DFT results

Compound & Symmetry & System & Method & Remark & Result & measured \\
\hline
SnFe$_2$ & P$\bar{3}$m1 & NM calculation & HSE06 hybrid DFT & doubtful & calculated energy gap 0.93 eV & - \\
Cr$_2$MoGe & Ama2 & - & MACE-MPA-0 (machine-learned potential) & - & G$_{VRH}$ 109.7 GPa; Young's modulus E in the Hill approximation 280.1 GPa; Poisson's ratio from the Hill-averaged bulk and shear moduli 0.276; v$_L$ (polycrystal) 6.456 km s⁻¹; S-wave velocity of the polycrystalline material 3.589 km s⁻¹; θ$_D$ from elastic constants 502.5 K & - \\
monoclinic benzene (C$_6$H$_6$) & P2$_1$/c & at 1 GPa & DFT-LDA & - & calculated smallest direct gap 4.019 eV & - \\
Ca3Au2AgTl3 & P-62m & +1.5% biaxial strain in the (0001) plane & GGA-PBEsol & - & average in-plane stress (tensile positive) 1.458 GPa & - \\
ordered Sr$_{0.5}$Ca$_{0.5}$Pt$_2$Sb$_2$ & P4mm & (001) plane strained biaxially by +1.5% & OFR2 & - & volume per atom 23.0 Å^3/atom & - \\
GaCo$_2$Ta & P4/mmm & - & WC & - & volume per atom 12.9 Å^3/atom & GaCo2Ta (Fm-3m): volume 12.99 Å³/atom (diffraction) \\
Lu6AsS4 & Cmcm & - & HSEsol & - & calculated energy gap 0.00 eV & - \\
Y$_4$SeS$_2$ & R$\bar{3}$m & - & DFT-LDA & - & near-Fermi-level density of states (DOS, window half-width ≈ 0.2 eV) 0.547 states/eV per atom; G$_{VRH}$ 41.78 GPa; Young's modulus E in the Hill approximation 107.9 GPa; elastic tensor component C$_{11}$ 150.6 GPa; elastic tensor component C$_{12}$ 37.73 GPa; elastic tensor component C$_{13}$ 65.32 GPa & - \\
NiLaAs$_2$ & P4/nmm & (001) plane strained biaxially by +2% & optB88-vdW & - & near-Fermi-level density of states (DOS, window half-width ≈ 0.2 eV) 0.676 states/eV per atom & - \\
Sn$_4$Pd$_2$Ni & Cm & - & GGA-PBEsol & - & formation energy from the elements -0.43 eV atom⁻¹ & - \\
Bi$_3$NiRh$_4$Sr$_2$ & P$\bar{4}$m2 & - & GGA-PBEsol & - & volume per atom 21.6 Å^3/atom & - \\
GaZn$_3$Sr & I4mm & - & HSE06 hybrid DFT & - & calculated energy gap 0.00 eV & - \\